Computed values

Q: What does r²SCAN+rVV10 give for Y₄GeTe₃ (I4/mmm)?
A: The Y 4d electron count per atom (filled states) is 2.1, the Ge 4s electron count per atom (filled states) is 1.4, the DOS-weighted average of E − E_F over occupied Ge 4s states is -8.48 eV, the Ge 4p electron count per atom (filled states) is 3.3, the DOS-weighted average of E − E_F over occupied Ge 4p states is -2.04 eV and the Te 5s electron count per atom (filled states) is 1.6.

Q: What does r²SCAN+rVV10 give for GaTiSe₃ (P2₁/m)?
A: The magnetization M is 0.00 Bohr magnetons per atom.

Task: estimate the r²SCAN result for CaCuZn (Pnma).
Answer: formation energy from the elements -0.21 eV per atom

Task: estimate the HSE06 result for C14H20N2O10 (P-1).
Answer: calculated E_g (direct) 3.75 eV and calculated band gap including spin-orbit coupling 3.73 eV

Q: What does r²SCAN give for Au₃P (gold(I) phosphide) (Pmmn)?
A: The imaginary part of the interband dielectric function at 3 eV is 10 and the imaginary part of the interband dielectric function at 5 eV is 7.4.

Task: estimate the r²SCAN result for Nb3Co8Pt (P3m1).
Answer: unsigned on-site spin magnetic moment (Co, w/ SOC) 1.81 Bohr magnetons and total m_s (with SOC) 13.69 μB per formula unit

Q: What does r²SCAN give for Zn₅Al (C2/m)?
A: The imaginary part of the interband dielectric function at 0.5 eV is 184, the imaginary part of the interband dielectric function at 0.75 eV is 75, the imaginary part of the interband dielectric function at 1 eV is 29, the imaginary part of the interband dielectric function at 1.25 eV is 15, the imaginary part of the interband dielectric function at 1.5 eV is 8.6 and the imaginary part of the interband dielectric function at 2 eV is 5.2.

Q: What does r²SCAN give for Ti₂NbAs₂ (P4/mbm)?
A: The DOS at E_F is 0.58 per eV per atom.

Q: What does r²SCAN give for La6NiAl2 (P-62m)?
A: The reflectance at 450 nm is 63 %, the reflectance at 550 nm is 65 %, the reflectance at 633 nm is 69 % and the reflectance at 650 nm is 68 %.

Task: estimate the r²SCAN result for EuRh₂GeSi (I4mm).
Answer: formation energy from the elements -0.99 eV per atom

Task: estimate the r²SCAN+rVV10 shifted to the HSE06 gap result for C₁₁H₇Cl₂NS (P2₁).
Answer: long-wavelength limit of the optical refractive index n_∞ 1.88, electronic dielectric constant 3.54, index of refraction n for 589 nm light 1.94, birefringence Δn at long wavelengths 0.312, birefringence (λ = 589 nm) 0.346 and Abbe no. 20

Task: estimate the r²SCAN+rVV10 result for NiPtTe₂ (P3m1).
Answer: imaginary part of the interband dielectric function at 0.5 eV 20, imaginary part of the interband dielectric function at 0.75 eV 19, imaginary part of the interband dielectric function at 1 eV 23, imaginary part of the interband dielectric function at 1.25 eV 31, imaginary part of the interband dielectric function at 1.5 eV 25 and imaginary part of the interband dielectric function at 2 eV 17

Task: estimate the r²SCAN result for Rh₅Ir (P4/mmm).
Answer: absorption cross section per unit volume of a small sphere in water from 400 to 700 nm 6.3 μm²/μm³ and absorption cross section per unit volume of a small sphere in water from 700 to 1350 nm 1.5 μm²/μm³

Q: What does r²SCAN give for Ti2Pt2In (P4/mbm)?
A: The unscreened plasma frequency is 4.06 eV, the root-mean-square Fermi velocity is 4.04 ×10⁵ m/s, the ρ_0λ product is 14.0 ×10⁻¹⁶ Ω m², the minimum plasma frequency is 2.76 eV, the largest principal value of ω_p is 5.84 eV and the ρλ along the most favorable axis is 8.24 ×10⁻¹⁶ Ω m².

Q: What does r²SCAN give for Sr3CaGa2 (Immm)?
A: The modulus of elasticity in shear is 10.8 GPa, the Young modulus is 28.0 GPa, the Poisson's ratio ν is 0.29, the mass per unit volume is 3.41 g/cm³, the bulk modulus (K) is 21.9 GPa and the universal anisotropic index is 0.27.

Task: estimate the r²SCAN+rVV10 result for SnO (stannous oxide) (Pbcm).
Answer: K/μ 1.83, speed of longitudinal sound waves 2.85 km/s, shear wave velocity 1.60 km/s, average sound velocity 1.78 km/s, Debye temperature 203 K and lower limit of lattice thermal conductivity 0.50 W/mK
Experiment gives SnO (P4/nmm) a Debye temperature of 204 K (crystalline, from Sn-119 recoil-free fraction, Mossbauer f-factor).

Q: What does r²SCAN+rVV10 give for C₁₁H₁₈EuI₂N₄O₃ (P1̄)?
A: The net magnetization is 0.18 T.

Task: estimate the r²SCAN+rVV10 result for ordered Cs₁.₅Rb₀.₅AgSb (Pm).
Answer: electron effective mass 0.47 mₑ

Q: What does r²SCAN give for FeCo₃ (P4/nmm)?
A: The average partial charge on iron by Bader partitioning is 0.26 e and the average partial charge on cobalt by Bader partitioning is -0.09 e.

Task: estimate the r²SCAN result for BaAg₂Nb₂O₇ (Imm2).
Answer: hydrostatic pressure coefficient of the energy gap 9.6 meV/GPa, calculated volume deformation potential of the band gap a_V -1.11 eV, calculated direct-gap volume deformation potential a_V -1.11 eV and bulk modulus (K) 115 GPa

Task: estimate the r²SCAN+rVV10 result for CrB₆H₁₆ (P1̄).
Answer: mean atomic volume 8.1 Å^3/atom
Experiment gives it a volume of 8.69 Å³/atom (193 K, diffraction).

Task: estimate the r²SCAN result for CaSc₅Ag₆ (Immm).
Answer: imaginary part of the interband dielectric function at 3 eV 7.0 and imaginary part of the interband dielectric function at 5 eV 6.0

Task: estimate the r²SCAN result for Ti₄MnIr₃ (I4/mmm).
Answer: imaginary part of the interband dielectric function at 0.5 eV 78, imaginary part of the interband dielectric function at 0.75 eV 35, imaginary part of the interband dielectric function at 1 eV 24, imaginary part of the interband dielectric function at 1.25 eV 21, imaginary part of the interband dielectric function at 1.5 eV 22 and imaginary part of the interband dielectric function at 2 eV 31

Task: estimate the r²SCAN+rVV10 result for RbSrNbS₄ (P2₁/m).
Answer: formation energy from the elements -1.65 eV per atom